Calculated properties

formula; symmetry; case; observed; method; remark; result
fluorite-type CoSi2; Fm-3m; -3% biaxial strain in the (001) plane; -; PET-OMat-S (machine-learned potential); -; wavenumber of the lowest-lying optical phonon at the Brillouin zone centre (negative if imaginary) 281.1 cm^-1
3C-GeC; -; -; -; GGA-PBEsol; without LO-TO splitting; maximum zone-center phonon frequency (no LO-TO splitting) 660 cm^-1
TiAl; P-6m2; under biaxial strain of +2% in the (0001) plane; -; GGA-PBEsol; without LO-TO splitting; maximum zone-center phonon frequency (no LO-TO splitting) 345 cm^-1
La2PbGeO6; P4/mmm; -; -; LDA; -; N(E) within ~0.2 eV of EF 0.565 states/eV per atom
HfSTe; -; sheet, in-plane εxx = εyy = +1%; -; r²SCAN; -; "strain energy Es 2.119 meV atom⁻¹; mean normal membrane stress (tension positive) 0.846 N/m"
rock salt NdS; -; (001)-plane biaxial strain: +2%, cell clamped out of plane; -; GGA-PBEsol; -; "N(E) within ~0.2 eV of EF 7.383 states/eV per atom; average band velocity magnitude at EF 0.363 10⁵ m/s; spin polarization around the Fermi energy 96.35 %; maximum spin magnetic moment on a single atom 3.466 Bohr magnetons"
B2 NiAl; -; under biaxial strain of +1.5% in the (111) plane; "unstrained NiAl (B2, Pm-3m): density = 5.98 g/cm³; unstrained NiAl (Pm-3m): a = 2.88 Å"; GGA-PBE; -; "lattice parameter along the a axis 2.914 Å; crystallographic density Dx 5.750 g cm⁻³; avg. NN distance rNN 2.487 Å; shortest center-to-vertex distance in the Ni coordination polyhedron 2.487 Å; longest Ni bond length in the first coordination shell 2.536 Å; ε⊥ (normal to the (111) plane) -0.699 %"
Rh2PtNi; P3m1; -; -; LDA; doubtful: it includes the strain energy of another functional's geometry; enthalpy of formation 0.07 eV/atom
ordered Cd0.25Zn0.75O; R3m; -; -; GGA-PBEsol; -; mean atomic volume 12.8 Å³ per atom
Ca3SiTe; P-6m2; -; -; GGA-PBEsol; -; mean atomic volume 29.2 Å³ per atom
MnP; P6_3/mmc; -; "MnP (MnP type, Pnma): saturation moment per atom = 0.645 μB (in a saturating field, ferromagnetic state; metamagnetic below 50 K)"; r²SCAN; not the ground state; magnetic moment 1.14 Bohr magnetons per atom
Pb5C3Ge2; Imm2; -; -; GGA-PBE; -; enthalpy of formation 1.04 eV/atom